Volume: theory against experiment

stangersite (SnGeS3)
- calculated, PBE: 27.9 Å³/atom
- experiment: 24.47 Å³/atom (diffraction)

C6H2Cl2INO2 (Pnma)
- calculated, r2SCAN+rVV10: 15.1 Å³/atom
- experiment: 15.52 Å³/atom (90 K, diffraction)

CeCoGe (P4/nmm)
- calculated, r²SCAN: 19.59 Å³/atom
- calculated, SevenNet-l3i5 (machine-learned potential): 19.24 Å³/atom
- calculated, PBEsol: 18.35 Å³/atom
- experiment: 19.90 Å³/atom (diffraction)

Rb2LiAsO4 (Cmc21)
- calculated, the RPA on the volume (on r2SCAN's orbitals): 16.47 Å³/atom
- calculated, r²SCAN: 16.73 Å³/atom
- calculated, PBE: 17.66 Å³/atom
- experiment: 16.88 Å³/atom (diffraction)

pyromorphite (Pb5(PO4)3Cl)
- calculated, HSE06: 15.49 Å³/atom
- calculated, LDA: 14.34 Å³/atom
- calculated, r²SCAN: 15.2 Å³/atom
- calculated, PBE+D3: 15.26 Å³/atom
- calculated, PBE: 15.88 Å³/atom
- calculated, PBEsol: 14.97 Å³/atom
- calculated, BLYP: 16.59 Å³/atom
- calculated, PBE0: 15.45 Å³/atom
- experiment: 15.09 Å³/atom (diffraction)
- experiment: 15.14 Å³/atom (diffraction)
- experiment: 15.14 Å³/atom (diffraction)

L21 Ni2VSn
- calculated, rVV10: 14.06 Å³/atom
- calculated, r2SCAN+rVV10: 13.48 Å³/atom
- calculated, LDA: 12.83 Å³/atom
- calculated, PBE0: 13.78 Å³/atom
- calculated, r²SCAN: 13.62 Å³/atom
- calculated, PBE+D3: 13.32 Å³/atom
- calculated, r2SCAN0: 13.67 Å³/atom
- calculated, PBEsol: 13.25 Å³/atom
- experiment: 13.74 Å³/atom (diffraction)

CoSiC4O4F3 (Cmce)
- calculated, r2SCAN+U+rVV10: 14.83 Å³/atom
- experiment: 16.79 Å³/atom (diffraction)

ErRh4B4 (P42/nmc)
- calculated, r²SCAN: 11.51 Å³/atom
- calculated, PBE: 11.68 Å³/atom
- experiment: 11.48 Å³/atom (diffraction)